DFT (PBEsol) run on Fe2Co2Pd3 [R3m] finished: unit-cell parameter a = 2.668 Å, c-axis length = 43.42 Å, calculated density = 10.21 g/cm³, average distance from each atom to its closest neighbor = 2.485 Å, d_min(Pd–first shell) = 2.595 Å, distance from Pd to its farthest first-shell neighbor = 2.805 Å
HSE06+D3(BJ) run on C7H11NO4 [No. 4], external pressure of 1 GPa finished: V/N = 7.6 Å3/atom; vs lab value: C7H11NO4 (P21) at ambient pressure: volume 8.09 Å³/atom (100 K, diffraction)
DFT (r2SCAN) run on K9NTe3 [No. 221] finished: V/N = 36.9 Å3/atom
DFT (PBEsol) run on CaCu2O2 [I41/amd] finished: V/N = 12.9 Å3/atom
LAK run on Hf2NbSe3Te3 [No. 156], under biaxial strain of +1% in the (0001) plane finished: density of states N(E) averaged over approximately E_F ± 0.2 eV = 0.426 states/eV per atom
r2SCAN0 run on Sc3Ga2Al2N7 [No. 160], uniaxial ε_[11-20] = +2.4%, ε_⊥ = 0 finished: calculated direct gap E_g,dir = 3.498 eV
DFT (PBEsol) run on ordered Pb2MgSe2.5Te0.5 [No. 164], under biaxial strain of -1.2% in the (11-20) plane finished: strain energy = 2.389 meV/atom, average in-plane stress (σ_xx + σ_yy)/2 (tensile > 0) = -1.217 GPa
GFN1-xTB (tight binding) run on Pt7Pd [Fm-3m], +2.25% biaxial strain in the (001) plane finished: V/N = 17.1 Å3/atom
hybrid DFT (HSE06) run on ZrTa2W8 [No. 12] finished: density of states N(E) averaged over approximately E_F ± 0.4 eV = 0.425 states/eV per atom
HSE06@PBE run on KLiSn4Cl10 [I422], at 1.5 GPa finished: calculated energy gap = 3.68 eV
mTASK run on NbI5 [No. 2], external pressure of 2 GPa finished: calculated energy gap = 0.99 eV; vs lab value: NbI5 (phase not stated) at ambient pressure: band gap 1.0 eV
rVV10 run on MnFe7 [No. 225] finished: density of states N(E) averaged over approximately E_F ± 0.2 eV = 1.607 states/eV per atom, spin polarisation in the vicinity of the Fermi level = -25.57 %, largest local magnetic moment (spin contribution) = 2.668 μB
PET-OMat-S (machine-learned potential) run on VNi4S4 [No. 121] finished: bulk modulus K = 112 GPa
DFT (r2SCAN) run on CuZrN2 [P3m1] finished: V/N = 11.9 Å3/atom
hybrid DFT (HSE06) run on MgCu2TiTe4 [No. 42] finished: calculated energy gap = 1.36 eV
DFT (PBEsol) run on Pu3Al [No. 99], under biaxial strain of +2.4% in the (001) plane finished: (001) out-of-plane strain = -4.180 %
DFT (PBEsol) run on Cr4Al2SiC [No. 187] finished: V/N = 11.7 Å3/atom
PET-OMat-S (machine-learned potential) run on ZrTi6C2N5 [Cm], -2% uniaxial strain along [010] finished: strain energy = 6.399 meV/atom, uniaxial stress σ (positive in tension) = -10.42 GPa
DFT (r2SCAN) run on SrCuSeF [No. 129] finished: median of the optical transition energies = 6.097 eV
DFT (PBEsol) run on Sc4Sb3Se [No. 65] finished: calculated energy gap = 0.00 eV
DFT (r2SCAN) run on C40 TiSi2 [No. 180], under biaxial strain of +1% in the (10-10) plane finished: c-axis length = 6.628 Å, calculated density = 4.049 g/cm³, average distance from each atom to its closest neighbor = 2.585 Å, d_min(Si–first shell) = 2.573 Å, distance from Si to its farthest first-shell neighbor = 2.784 Å, (10-10) out-of-plane strain = -0.266 %; vs lab value: TiSi2 (P6422): a = 4.69, c = 6.49 Å (film, Bragg-Brentano X-ray diffraction); unstrained TiSi2 (orthorhombic, Fddd): density 4150 kg/m³
DFT (PBEsol) run on Mn2Pt5Co [No. 156] finished: formation energy per atom = -0.01 eV atom⁻¹
DFT (PBEsol) run on Zr3In [No. 194] finished: density of states N(E) averaged over approximately E_F ± 0.2 eV = 0.972 states/eV per atom
DFT (r2SCAN) run on MgTl2P2 [No. 194] finished: calculated density = 6.809 g/cm³, average distance from each atom to its closest neighbor = 2.707 Å, unit-cell parameter a = 4.024 Å, c-axis length = 17.22 Å, average Tl-site bond length (4 nearest neighbors) = 2.746 Å